Calculated properties

monoclinic CSi7 (Cm) by GFN1-xTB (tight binding) -> calculated energy band gap 0.00 eV
K4PbP2 (R-3m) by PBEsol -> electronic density of states near the Fermi level (within about 0.2 eV) 0.936 states/eV per atom, Hill-averaged shear modulus GH 7.38 GPa, VRH Young's modulus 19.16 GPa, single-crystal elastic constant C11 29.71 GPa, single-crystal elastic constant C12 11.60 GPa, single-crystal elastic constant C13 9.50 GPa
NbWS2Se2 (P-6m2) by r2SCAN -> electronic density of states near the Fermi level (within about 0.2 eV) 0.433 states/eV per atom
orthorhombic ordered Ge0.5Si0.5O2 (Cmmm), +2.4% axial strain along [100] at fixed cross-section by GW (G0W0 from PBE) -> calculated direct gap Eg,dir 4.754 eV
Bi2InSbTe6, sheet by PBE -> effective mass of electrons 0.26 m0
GeSb2Se4, sheet by revTPSS (remark: doubtful) -> VBM depth below vacuum 4.81 eV
rhombohedral Hf3NbN4 (R-3m) by rVV10 -> electronic density of states near the Fermi level (within about 0.2 eV) 0.344 states/eV per atom
TiVO3 (R3c), -2.4% biaxial strain in the (11-20) plane by PBE -> lattice parameter along the a axis 4.956 angstrom, unit-cell edge length c 14.06 angstrom, volumetric mass density 4.805 g/cm^3, avg. NN distance rNN 1.976 angstrom, shortest bond length from O to its first coordination sphere 1.970 angstrom, longest O bond length in the first coordination shell 2.097 angstrom
tetragonal Ti5CN4 (I4/m), (001) biaxial strain, ε∥ = +1.6%, ε⊥ = 0 by PBEsol -> calculated energy band gap 0.00 eV
rhombohedral Hf2ZrS6 (R-3), +2.25% biaxial strain parallel to (0001) by PBE0@PBE -> calculated energy band gap 2.55 eV
SnHfS4 (P-3m1) by PBE+D3(BJ) (remark: without LO-TO splitting) -> top zone-centre optical mode 356 cm-1
hexagonal ordered Al0.5In0.5 (P-6m2) by PET-MAD-S 1.6 (machine-learned potential) (remark: without LO-TO splitting) -> top zone-centre optical mode 220 cm-1
cubic CaRuO3 (Pm-3m) by RPBE -> electronic density of states near the Fermi level (within about 0.2 eV) 0.400 states/eV per atom, spin polarization ratio near the Fermi energy -11.57 %, max. atomic spin moment ms 1.351 μB
trigonal ordered GaSe0.25S0.75 (P3m1), +2.4% axial strain along [1-100] at fixed cross-section by HSE06@PBE -> calculated direct gap Eg,dir 1.882 eV
monoclinic PbSi5 (C2/m), +1% biaxial strain parallel to (010) by PET-OMat-S (machine-learned potential) -> energy relative to the unstrained structure 1.955 meV atom⁻¹, average in-plane stress (tensile positive) 1.335 GPa
SrLaFe2O6 (P4/mmm), +2% uniaxial strain along [001] by MACE-MPA-0 (machine-learned potential) -> cell volume per atom 12.3 Å^3/atom
YInSi2O7 (C2), -3% uniaxial strain along [001], other dimensions held by PBE -> avg. NN distance rNN 1.735 angstrom, shortest bond length from In to its first coordination sphere 2.164 angstrom, longest In bond length in the first coordination shell 2.203 angstrom
tetragonal B12PbSi (P4/mmm) by PET-MAD-S 1.6 (machine-learned potential) -> cell volume per atom 10.2 Å^3/atom
wurtzite indium(III) phosphide (P6_3mc), -1.6% [1-100] uniaxial strain by PBE (remark: without LO-TO splitting) -> top zone-centre optical mode 317 cm-1 [measured: unstrained InP (zinc blende, F-43m): highest zone-centre phonon = 302 cm⁻¹ (confocal micro-Raman)]
tetragonal perovskite lead titanium oxide, +1.6% axial strain along [001] at fixed cross-section by PBE -> calculated direct gap Eg,dir 2.865 eV
monoclinic HfPtS2Se2 (Pm), [010]–[100] shear strain: +4.5% by PET-OMat-S+D3(BJ) (machine-learned potential) (remark: without LO-TO splitting) -> top zone-centre optical mode 328 cm-1
monoclinic WRe2SnTe8 (Pm), P = 2 GPa by PBE+D3(BJ) -> lattice parameter along the a axis 6.327 angstrom, b-axis lattice constant 3.380 angstrom, unit-cell edge length c 13.63 angstrom, volumetric mass density 9.702 g/cm^3, avg. NN distance rNN 2.746 angstrom, shortest bond length from Sn to its first coordination sphere 2.868 angstrom
rhombohedral Fe2CoMn (R3m) by PET-OMat-S (machine-learned potential) (remark: without LO-TO splitting) -> top zone-centre optical mode 265 cm-1
cubic Li2LaIn (Fm-3m) by PBEsol+D3(BJ) -> cell volume per atom 20.4 Å^3/atom
orthorhombic Ta3Hf5Si8 (Pmm2), fixed Ta3Ti5Si8 cell by PBEsol -> electronic density of states near the Fermi level (within about 0.4 eV) 0.484 states/eV per atom
monoclinic Tb2NiSi2 (C2/m) by PBE -> lattice parameter along the a axis 10.28 angstrom, b-axis lattice constant 4.193 angstrom, unit-cell edge length c 10.10 angstrom, β (conventional cell) 118.5 deg
trigonal BaSrVSnO6 (P3m1) by PBE (remark: without LO-TO splitting) -> top zone-centre optical mode 620 cm-1
tetragonal Si2CGe (P-4m2) by PBE -> electronic density of states near the Fermi level (within about 0.2 eV) 0.200 states/eV per atom, mean Fermi speed 4.830 10⁵ m/s
orthorhombic ZrNiSi2 (Pmn2_1), -1% biaxial strain parallel to (010) by PBE -> electronic density of states near the Fermi level (within about 0.2 eV) 0.294 states/eV per atom, energy relative to the unstrained structure 2.098 meV atom⁻¹, average in-plane stress (tensile positive) -2.411 GPa
rhombohedral MnBi2P2I2 (R-3m) by LDA (VWN) (remark: doubtful) -> electronic density of states near the Fermi level (within about 0.2 eV) 0.200 states/eV per atom, spin polarization ratio near the Fermi energy -14.84 %
LaScO3 (P3m1) by PBE -> lowest zone-centre optic mode frequency (negative when imaginary) 127.1 cm-1
monoclinic ordered Sn0.5Si0.5O2 (Cc) by PBE -> formation energy from the elements -1.98 eV per atom